DFT results

crystal & symmetry & method & remark & result & measured \\
\hline
O$_{3}$PbS & #62 & DFT-r2SCAN & - & ε$_{inf}$ 4.15; ionic dielectric constant ε$_{ion}$ 23.1; refraction index 2.04; birefringence Δn 0.020; sub-gap reflectivity R 0.117; optical polarizability 9.07 Å³ per formula unit & O3PbS (P21/m): refractive index 2.052 (at 589 nm, immersion liquids) \\
Cu$_{3}$F$_{2}$O$_{6}$Se$_{2}$ & #12 & r2SCAN+rVV10 and HSE06 & - & ε$_{inf}$ 3.44; refraction index 1.85; birefringence Δn 0.203; sub-gap reflectivity R 0.090; optical polarizability 18.1 Å³ per formula unit; frequency of the highest polar LO mode 872 1/cm & - \\
Ca$_{2}$NbO$_{6}$Y & #14 & DFT-HSE06 & - & ε$_{inf}$ 4.02; refraction index 2.00; birefringence Δn 0.025; sub-gap reflectivity R 0.112; optical polarizability 15.6 Å³ per formula unit & - \\
boehmite (AlHO$_{2}$) & #36 & DFT-HSE06 & - & ε$_{inf}$ 2.71; refraction index 1.65; birefringence Δn 0.025; sub-gap reflectivity R 0.060; optical polarizability 2.74 Å³ per formula unit & refractive index 1.646 (at 589 nm, least principal value, optical mineralogy); AlHO2 (diaspore, Pnma): size of the birefringence 0.048 (at 589 nm, gamma minus alpha) \\
CrO$_{6}$Pd$_{2}$ & #2 & DFT-HSE06 & - & ε$_{inf}$ 7.64; refraction index 2.76; birefringence Δn 1.380; sub-gap reflectivity R 0.220; optical polarizability 16.5 Å³ per formula unit & - \\
Cr$_{2}$O$_{4}$Sr & #59 & DFT-HSE06 & - & ε$_{inf}$ 3.94; refraction index 1.98; birefringence Δn 0.190; sub-gap reflectivity R 0.109; optical polarizability 10.4 Å³ per formula unit & - \\
HfS$_{4}$Ti & #12 & r2SCAN and r2SCAN+rVV10 & - & ε$_{inf}$ 10.8; ionic dielectric constant ε$_{ion}$ 193; refraction index 3.29; birefringence Δn 1.163; sub-gap reflectivity R 0.285; optical polarizability 22.9 Å³ per formula unit & - \\
Ag$_{2}$CaSiTe$_{4}$ & #121 & r2SCAN and r2SCAN+rVV10 & has imaginary modes & ε$_{inf}$ 7.46; refraction index 2.73; birefringence Δn 0.007; sub-gap reflectivity R 0.215; optical polarizability 42.1 Å³ per formula unit; frequency of the highest polar LO mode 361 1/cm & - \\
B$_{4}$MoY & #55 & DFT-r2SCAN & - & ε$_{inf}$ 30.1; ionic dielectric constant ε$_{ion}$ 5.85; refraction index 5.48; birefringence Δn 0.456; sub-gap reflectivity R 0.478; optical polarizability 13.7 Å³ per formula unit & - \\
La$_{4}$O$_{12}$Ti$_{3}$ & #148 & DFT-r2SCAN & - & ε$_{inf}$ 5.50; ionic dielectric constant ε$_{ion}$ 53.1; refraction index 2.35; birefringence Δn 0.151; sub-gap reflectivity R 0.162; optical polarizability 33.5 Å³ per formula unit & - \\
NaO$_{6}$Sr$_{3}$Ta & #167 & DFT-HSE06 & - & ε$_{inf}$ 3.46; refraction index 1.86; birefringence Δn 0.039; sub-gap reflectivity R 0.090; optical polarizability 17.2 Å³ per formula unit & - \\
NaPPdS$_{4}$ & #140 & DFT-r2SCAN & - & ε$_{inf}$ 5.18; ionic dielectric constant ε$_{ion}$ 2.88; refraction index 2.28; birefringence Δn 0.841; sub-gap reflectivity R 0.152; optical polarizability 23.2 Å³ per formula unit & - \\
CsI$_{3}$ & #62 & DFT-HSE06 & - & ε$_{inf}$ 4.18; refraction index 2.05; birefringence Δn 0.530; sub-gap reflectivity R 0.118; optical polarizability 22.8 Å³ per formula unit & - \\
Cl$_{2}$Cu$_{2}$O & #70 & r2SCAN and HSE06 & - & ε$_{inf}$ 3.91; ionic dielectric constant ε$_{ion}$ 1.92; refraction index 1.98; birefringence Δn 0.086; sub-gap reflectivity R 0.108; optical polarizability 10.4 Å³ per formula unit & - \\
AsBiO$_{5}$Sr & #2 & DFT-HSE06 & - & ε$_{inf}$ 3.48; refraction index 1.87; birefringence Δn 0.127; sub-gap reflectivity R 0.091; optical polarizability 13.6 Å³ per formula unit & - \\
CaMg2Bi2 & P-3m1 & r2SCAN and r2SCAN+rVV10 & - & ε$_{inf}$ 10.8; ionic dielectric constant ε$_{ion}$ 5.90; refraction index 3.28; birefringence Δn 0.079; sub-gap reflectivity R 0.284; optical polarizability 27.1 Å³ per formula unit & - \\
FeSe$_{2}$Tl & #12 & r2SCAN+rVV10 and HSE06 & - & ε$_{inf}$ 8.47; ionic dielectric constant ε$_{ion}$ 12.7; refraction index 2.91; birefringence Δn 0.335; sub-gap reflectivity R 0.239; optical polarizability 17.7 Å³ per formula unit & - \\
LaN$_{2}$P & #15 & DFT-r2SCAN & - & ε$_{inf}$ 5.89; ionic dielectric constant ε$_{ion}$ 9.40; refraction index 2.43; birefringence Δn 0.489; sub-gap reflectivity R 0.173; optical polarizability 10.4 Å³ per formula unit & - \\
CaLaCuSeS2 & Cmcm & DFT-r2SCAN & - & ε$_{inf}$ 6.23; ionic dielectric constant ε$_{ion}$ 8.45; refraction index 2.50; birefringence Δn 0.188; sub-gap reflectivity R 0.183; optical polarizability 21.8 Å³ per formula unit & - \\
Li6PS5I & Cc & DFT-r2SCAN & - & ε$_{inf}$ 3.77; ionic dielectric constant ε$_{ion}$ 3.87; refraction index 1.94; birefringence Δn 0.017; sub-gap reflectivity R 0.103; optical polarizability 30.0 Å³ per formula unit & - \\
Ca$_{2}$O$_{6}$RhSb & #14 & DFT-HSE06 & - & ε$_{inf}$ 4.74; refraction index 2.18; birefringence Δn 0.024; sub-gap reflectivity R 0.137; optical polarizability 15.6 Å³ per formula unit & - \\
AgBaCuS$_{2}$ & #67 & DFT-r2SCAN & - & ε$_{inf}$ 6.74; ionic dielectric constant ε$_{ion}$ 12.7; refraction index 2.60; birefringence Δn 0.126; sub-gap reflectivity R 0.197; optical polarizability 17.3 Å³ per formula unit & - \\
Ca$_{5}$Se$_{4}$Te & #87 & DFT-HSE06 & - & ε$_{inf}$ 5.17; refraction index 2.27; birefringence Δn 0.000; sub-gap reflectivity R 0.151; optical polarizability 37.5 Å³ per formula unit & - \\
SrRhTeO6 & P312 & r2SCAN and HSE06 & - & ε$_{inf}$ 4.10; ionic dielectric constant ε$_{ion}$ 5.81; refraction index 2.03; birefringence Δn 0.414; sub-gap reflectivity R 0.115; optical polarizability 15.4 Å³ per formula unit & - \\
CaZrTeO6 & P-31c & DFT-r2SCAN & - & ε$_{inf}$ 3.56; ionic dielectric constant ε$_{ion}$ 8.55; refraction index 1.89; birefringence Δn 0.247; sub-gap reflectivity R 0.094; optical polarizability 13.5 Å³ per formula unit & - \\
GeO$_{6}$V$_{2}$ & #2 & r2SCAN+U and HSE06 & - & ε$_{inf}$ 5.14; ionic dielectric constant ε$_{ion}$ 22.5; refraction index 2.27; birefringence Δn 0.562; sub-gap reflectivity R 0.150; optical polarizability 12.9 Å³ per formula unit & - \\
Sr(OH)Cl & P63mc & DFT-r2SCAN & - & ε$_{inf}$ 2.63; ionic dielectric constant ε$_{ion}$ 3.67; refraction index 1.62; birefringence Δn 0.019; sub-gap reflectivity R 0.056; optical polarizability 6.25 Å³ per formula unit & - \\
Al$_{6}$O$_{16}$SSr$_{4}$ & #217 & DFT-HSE06 & - & ε$_{inf}$ 2.46; refraction index 1.57; birefringence Δn 0.000; sub-gap reflectivity R 0.049; optical polarizability 31.7 Å³ per formula unit & - \\
Sr2CuGe2O7 & P-421m & DFT-HSE06 & - & ε$_{inf}$ 3.04; refraction index 1.74; birefringence Δn 0.050; sub-gap reflectivity R 0.073; optical polarizability 17.3 Å³ per formula unit & - \\
Mg2Ge3O8 & C2/m & DFT-HSE06 & - & ε$_{inf}$ 3.19; refraction index 1.79; birefringence Δn 0.139; sub-gap reflectivity R 0.080; optical polarizability 13.5 Å³ per formula unit & - \\
C$_{2}$H$_{2}$N$_{8}$O$_{3}$Pb & #15 & DFT-HSE06 & - & ε$_{inf}$ 3.50; refraction index 1.87; birefringence Δn 0.351; sub-gap reflectivity R 0.092; optical polarizability 18.1 Å³ per formula unit & - \\
superfluorous phase B (F$_{4}$Mg$_{10}$O$_{14}$Si$_{3}$) & - & DFT-r2SCAN & - & ε$_{inf}$ 2.67; ionic dielectric constant ε$_{ion}$ 5.25; refraction index 1.63; birefringence Δn 0.009; sub-gap reflectivity R 0.058; optical polarizability 25.8 Å³ per formula unit & - \\